Computed values

Crystal	Symmetry	Case	Functional	Remark	Result	measured
Na<sub>2</sub>TaBiO<sub>6</sub>	R3	substitutional lead impurity at the sodium site (Pb<sub>Na</sub>) (site 2 of 2), 1 of 8 replaced	rSCAN	-	computed largest gap near E<sub>F</sub> 1.454 eV; computed energy of the lowest unoccupied state relative to the highest occupied state 0.000 eV	-
Ga<sub>5</sub>Al<sub>3</sub>N<sub>6</sub>As<sub>2</sub>	P3m1	neutral arsenic-on-gallium antisite defect (As<sub>Ga</sub>) (site 5 of 5), 48-atom supercell, referenced to the pure elements	r2SCAN+SOC	doubtful	defect formation enthalpy ΔH<sub>f</sub> 3.1 eV	-
MgZn3Te4	P3m1	(11-20) surface, 4.3 Å film	DFT (r2SCAN)	-	computed direct gap E<sub>g</sub>,dir 3.272 eV	bulk MgZn3Te4 (alloy, F-43m): band gap = 2.4 eV (UV-vis-NIR transmittance)
TaMo<sub>3</sub>	P4/nmm	(101)-oriented surface, 9.2 Å slab	SCAN+rVV10	-	workfunction 3.9 eV	-